[r²SCAN] monoclinic Pd5IrTe4 (No. 5), (100) surface plane: r2SCAN molecular adsorption energy of H2S = -0.47 eV
[GGA-PBEsol] LaNiZn (P-62m): average volume per atom = 19.0 Å³ per atom
[r²SCAN] tetragonal CsIr2Ge2 (No. 139): average volume per atom = 25.0 Å³ per atom
[r²SCAN] tetragonal V3Re4Al (No. 139), (112) surface plane: E_vac − EF = 4.24 eV
[a learned potential, on a structure that the potential relaxed and DFT didn't] orthorhombic tricopper arsenide (Cu3As) (No. 63): V_MLIP (MLIP-relaxed geometry, not DFT-relaxed) = 14.32 Å³ per atom, E_f (MLIP energy and geometry, not DFT-relaxed) = 0.115 eV/atom, ML-potential decomposition energy (negative if stable, structure relaxed by the potential and not by DFT) = 134 meV per atom [experimental value: Cu3As (P-3c1): volume 13.48 Å³/atom (diffraction); Cu3As (phase not stated): formation enthalpy -2.8 kcal/mol, or -0.0304 eV/atom (298 K)]
[r²SCAN] TiTa3N4 (P-6m2): magnetization M = 0.08 μB per atom
[r2SCAN+U+rVV10] YCu2O4 (C2/c): average volume per atom = 10.8 Å³ per atom
[band alignment (HSE06, as a correction to r2SCAN+rVV10)] orthorhombic Ga(NH2)F2 (No. 19), (011) surface plane, against: InP (remark: about 0.4 eV more on a face of like energy): conduction-band discontinuity with respect to InP (HSE06 hybrid functional, lowest-energy surface) = -0.01 eV, HSE06 min(CBO, VBO) vs. InP = -0.01 eV
[r²SCAN] Mg2Ru (P-62m): E_f = 0.06 eV/atom
[r²SCAN] tetragonal LaGeSe (No. 129), (102) surface plane: E_surf = 0.37 J/m2
[r²SCAN] hexagonal InGaO3 (No. 194): E_f = -1.97 eV/atom
[PET-MAD, on structures that it relaxed and DFT didn't] trigonal Ni3Sn2Ir4Te6 (No. 164), (10-10) surface plane (remark: on the Te side of (10−10), next to Ir): co-adsorption energy of neighbouring H2 fragments from a machine-learning interatomic potential at its own optimised geometries = -0.38 eV
[r²SCAN] orthorhombic CoAsP (No. 61): average volume per atom = 14.0 Å³ per atom
[r²SCAN] ScNiP (Pnma): magnetization M = 0.00 μB per atom
[DD-RSH-CAM with spin-orbit coupling] hexagonal BaAgP (No. 194): theoretical band-gap energy = 0.77 eV
[r²SCAN] trigonal B6AsN4 (No. 143): calculated density = 2.67 g cm⁻³, energy relative to competing phases = 101 meV per atom, cohesive energy per atom = 6.33 eV/atom, D(EF) = 0.04 per eV per atom
[r²SCAN] cubic Pt2In3Sn (No. 224): magnetization M = 0.00 μB per atom
[HSE] Ca6RuO8 (Fm-3m): theoretical band-gap energy = 2.07 eV
[r²SCAN] rhombohedral MgHf(BO3)2 (No. 148), neutral missing O atom (V(O)): change in net magnetic moment per vacancy = 0.00 μB
[r²SCAN] tetragonal Cu6Al19S32 (No. 111): average volume per atom = 20.1 Å³ per atom
[DD-r2SCANH with spin-orbit coupling] rhombohedral Li3AgBi4Se8 (No. 166): theoretical band-gap energy = 0.96 eV
[r2SCAN+rVV10] Li3Sr2Bi (R-3m), (11-20) surface: E_vac − EF = 2.69 eV
[r²SCAN] orthorhombic Ti2Fe4AlSiH (No. 47): E_f = -0.34 eV/atom
[r2SCAN+rVV10] Li7BiTe2 (I4/mmm): magnetization M = 0.00 μB per atom